- ordered Mg0.5Zn0.5O (Pmn2_1, No. 31), -0.5% biaxial strain in the (001) plane: rigid-ion Morse (force field) atomic volume 12 Å^3/atom
- Sr2HfTiO6 (Fm-3m), +1.6% biaxial strain in the (001) plane: GGA-PBEsol atomic volume 13 Å^3/atom
- SnS2 (Fd-3m, No. 227), -0.8% uniaxial strain along [111]: PET-OMat-S+D3(BJ) (machine-learned potential) atomic volume 23 Å^3/atom
- MgO (Fm-3m, No. 225): PBEsol+U atomic volume 10 Å^3/atom [experimental value: volume 9.35 Å³/atom (300 K, diffraction)]
- Cd2HgTe3 (I-4m2, No. 119), -1.6% biaxial strain in the (001) plane: r²SCAN atomic volume 35 Å^3/atom
- Zn6Se5Te (R3): Stillinger-Weber (force field) atomic volume 24 Å^3/atom
- LuH3O3 (P6_3, No. 173), -1.5% biaxial strain in the (11-20) plane: GGA-PBEsol atomic volume 8 Å^3/atom
- 2H-WSSe (P6_3mc, No. 186): optB88-vdW atomic volume 20 Å^3/atom